DFT results

Task: estimate the DFT-PBE result for Hf5CN4 (R-3m).
Answer: DOS near E_F (about ±0.2 eV) 0.304 states/eV per atom

Task: estimate the WC result for orthorhombic MoW (Imma) (uniaxial strain ε = -2.4% along [010]).
Answer: DOS near E_F (about ±0.2 eV) 0.520 states/eV per atom

Task: estimate the DFT-PBEsol result for SrRuO3 (I4/mcm) (-0.75% biaxial strain in the (001) plane).
Answer: DOS near E_F (about ±0.2 eV) 0.539 states/eV per atom, spin polarization P close to the Fermi level -17.39 %, highest spin moment of any atom 1.099 μ_B, strain energy 1.485 meV atom⁻¹ and average in-plane normal stress (+ tensile, − compressive) -2.336 GPa
Experimentally, unstrained SrRuO3 (Pnma) has an ordered moment of 1.4 μB (for Ru, neutron powder diffraction).

Q: What does DFT-PBE give for Nb3B4 (Immm)?
A: The DOS near E_F (about ±0.2 eV) is 0.303 states/eV per atom.

Q: What does DFT-PBEsol give for an atomically thin sheet of PdCoBr₄ (constrained to the CoNiBr₄ lattice)?
A: The DOS near E_F (about ±0.2 eV) is 1.369 states/eV per atom, the spin polarization P close to the Fermi level is -42.14 % and the highest spin moment of any atom is 2.334 μ_B.

Q: What does DFT-PBE give for hexagonal ReHfS₂Se₂ (P6̄m2)?
A: The DOS near E_F (about ±0.2 eV) is 0.404 states/eV per atom.

Task: estimate the DFT-r2SCAN result for tetragonal Sn₂GeC (P4̄m2) (remark: doubtful).
Answer: DOS near E_F (about ±0.2 eV) 0.095 states/eV per atom

Task: estimate the vdW-DF-cx result for hexagonal CrN (P6₃/mmc) (constrained to the MoN lattice).
Answer: DOS near E_F (about ±0.2 eV) 0.985 states/eV per atom, ⟨v_F⟩ 2.906 10⁵ m/s, spin polarization P close to the Fermi level 7.39 % and highest spin moment of any atom 0.303 μ_B
Experiment gives unstrained CrN (phase not stated) an ordered moment of 2.36 μB (for Cr, 4.2 K, low-temperature distorted phase, neutron diffraction).